Simulation summary

InBa2NbO6 (space group #123) by PBEsol → cell volume per atom 14 Å3/atom
GaVC2 (space group #156), +4.5% strain applied along the [0001] axis by PBEsol → cell volume per atom 12 Å3/atom
CsCl-type VRu by vdW-DF-cx → cell volume per atom 13 Å3/atom; vs expt.: volume = 13.37 Å³/atom (diffraction)
Mo2Co2NiSi4 (space group #156), -3% isotropic strain within the (0001) plane by PBEsol → electronic density of states near the Fermi level (within about 0.2 eV) 0.387 states/eV per atom, energy relative to the unstrained structure 25.42 meV per atom, avg. in-plane stress (+ = tension) -10.42 GPa
Ti3NbO8 (space group #71) by PBEsol → density 4.707 g/cm^3, nearest-neighbor distance averaged over all atoms 1.965 angstrom, length of lattice vector a 5.932 angstrom, unit cell dimension b 6.560 angstrom, c-axis length 6.609 angstrom, average nearest-neighbor distance at the 6-coordinate Nb site 1.990 angstrom
LiScO2 (space group P41212) by PBEsol → effective mass of electrons 0.61 m₀
Pd2GeSi (space group #123) by PBE (remark: without LO-TO splitting) → highest optical phonon frequency at Γ 174 cm^-1
Cd2TeSe (space group Cm), +3% uniaxial strain along [010], other dimensions held by PBE → effective mass of electrons 0.05 m₀
Ti (space group P6/mmm) by PBE → cell volume per atom 17 Å3/atom; vs expt.: Ti (P63/mmc): volume = 17.66 Å³/atom (diffraction)
W2MoReS8 (space group #8), -1% isotropic strain within the (100) plane by PBE+D3(BJ) → maximum first-shell Mo–neighbour separation r_max 2.400 angstrom, ε_⊥ (normal to the (100) plane) 0.423 %
InGaP2 (space group #8), under an applied pressure of 0.5 GPa by PBE+D3 → cell volume per atom 23 Å3/atom
RbLaSn2O6 (space group #123), -0.75% isotropic strain within the (100) plane by PBEsol+D3 → calculated electronic band gap 1.5 eV
RbLiTa2O6 (space group Amm2) by PBE → cell volume per atom 13 Å3/atom
AlBiFe2O6 (space group #146), -0.75% strain applied along the [0001] axis by PBEsol → net spin moment 0.0 μ_B/atom
beta-magnesium silicide by AM05 → frequency of the lowest Γ-point optical mode (negative values denote imaginary frequencies) 277.3 cm^-1
β-indium monoselenide by LDA (remark: doubtful: it includes the strain energy of another functional's geometry) → relative energy E_rel (reference: R3m structure) 2.04 meV per atom
zinc-blende ZnO, -1.5% isotropic strain within the (111) plane by LDA → m_h* (harmonic average over directions) 0.382 m₀, energy relative to the unstrained structure 4.024 meV per atom, avg. in-plane stress (+ = tension) -3.724 GPa; vs expt.: unstrained ZnO (wurtzite, P63mc): hole mass = 0.59 m_e
Fe2Co3PdNi2 (space group #25) by MACE-MPA-0 (machine-learned potential) → frequency of the lowest Γ-point optical mode (negative values denote imaginary frequencies) 119.9 cm^-1
RbPbI2Br (space group #47) by SCAN → calculated electronic band gap 2.2 eV
NbReS4, two-dimensional (2D) nanosheet by PBE → conduction band minimum below the vacuum level 4.5 eV
Ca3Ir2CrO9 (space group #63) by PBE+U → net spin moment 0.2 μ_B/atom
TaAsCl (space group #160), under an applied pressure of 1 GPa by PBE+D3(BJ) → cell volume per atom 19 Å3/atom
BaSi2 (barium disilicide) (space group #191), under an applied pressure of 1 GPa by PBEsol → change in cell volume -1.589 %
CuCrC2O6 (space group #148) by PBE+U → highest spin magnetic moment among all atomic sites 3.080 μB
rock-salt niobium carbide by PBEsol → E_f -0.6 eV/atom; vs expt.: formation enthalpy = -140.6 kJ/mol (face-centred cubic)
GdZnPO (space group R-3m), -0.5% uniaxial strain along [1-100] by PBEsol → net spin moment 1.8 μ_B/atom
Mn2HgSn (space group #47), (100) plane strained biaxially by +4.5%, remaining dimensions unchanged by PBE (remark: doubtful) → energy relative to the unstrained structure 31.62 meV per atom
In3AlP3As (space group Amm2), at 3 GPa by r2SCAN → electronic density of states near the Fermi level (within about 0.2 eV) 0.461 states/eV per atom
Ba2TiSnO6 (space group #25), -0.8% strain applied along the [001] axis by r2SCAN → effective mass of electrons 1.43 m₀
Pb8S7Se (space group P2/m), +1.5% biaxial strain in the (001) plane, other dimensions held by HSE06 → calculated minimum vertical band gap 0.946 eV
PtPdNi2 (space group #12), +1% strain applied along the [100] axis by PBEsol → length of lattice vector a 8.574 angstrom, unit cell dimension b 2.662 angstrom, c-axis length 4.603 angstrom, density 13.48 g/cm^3, nearest-neighbor distance averaged over all atoms 2.595 angstrom, minimum first-shell distance around Pd 2.614 angstrom
InAl3P2As2 (space group #25) by PBEsol → m_h* (harmonic average over directions) 0.247 m₀